Simulation summary

Task: estimate the PBE result for orthorhombic ScNbH2 [Pmmm] ((100) biaxial strain, ε = +2.4%).
Answer: volume 12 Å³ per atom

Task: estimate the LDA result for hexagonal MoSeTe [P-6m2] ((0001) biaxial strain, ε = +3.6%).
Answer: volume 23 Å³ per atom

Q: What does MACE-MPA-0+D3(BJ) (machine-learned potential) give for MgSn3O4 [P4mm] (at 2 GPa)?
A: The volume is 16 Å³ per atom.

Task: estimate the PBEsol result for trigonal MgCdZnO3 [P3m1].
Answer: volume 13 Å³ per atom

Q: What does rigid-ion Morse (force field) give for orthorhombic Zr3GeO8 [Immm] (+1% [010] uniaxial strain)?
A: The volume is 12 Å³ per atom.
In the lab, unstrained Zr3GeO8 (I-42m) shows a volume of 10.91 Å³/atom (diffraction).

Task: estimate the r²SCAN result for rhombohedral CsTlPtCl3Br3 [R3m].
Answer: volume 31 Å³ per atom

Task: estimate the LDA result for trigonal Cd3MnAs2I2 [P3m1] (spin-restricted).
Answer: volume 28 Å³ per atom

Task: estimate the PBE result for cotunnite-type barium fluoride.
Answer: volume 19 Å³ per atom
Experiment gives BaF2 (Fm-3m) a volume of 19.86 Å³/atom (diffraction).

Task: estimate the PBE result for monoclinic Cu2InAlO4 [C2/m].
Answer: volume 12 Å³ per atom

Task: estimate the PBEsol result for trigonal CdHgZn2S4 [P3m1] ((0001) biaxial strain, ε = +1.2%).
Answer: volume 22 Å³ per atom

Task: estimate the r²SCAN result for hexagonal molybdenum mononitride [P63/mmc].
Answer: volume 10 Å³ per atom
Experimentally, MoN (P63mc) has a volume of 10.01 Å³/atom (diffraction).

Task: estimate the SevenNet-l3i5 (machine-learned potential) result for monoclinic Tl3AsSe2S [Cm] (under an applied pressure of 8 GPa).
Answer: volume 24 Å³ per atom

Q: What does GFN1-xTB (tight binding) give for monoclinic In2GaAlN4 [C2]?
A: The volume is 15 Å³ per atom.

Task: estimate the PET-OMat-S+D3(BJ) (machine-learned potential) result for M'-yttrium tantalate.
Answer: volume 12 Å³ per atom
Experiment gives YTaO4 (P2/c) a volume of 12.22 Å³/atom (diffraction).

Task: estimate the PBEsol result for hexagonal HfTaN2 [P-6m2] (under an applied pressure of 6 GPa).
Answer: volume 11 Å³ per atom

Task: estimate the PBEsol result for CaZn2PBi [Pmmm].
Answer: volume 23 Å³ per atom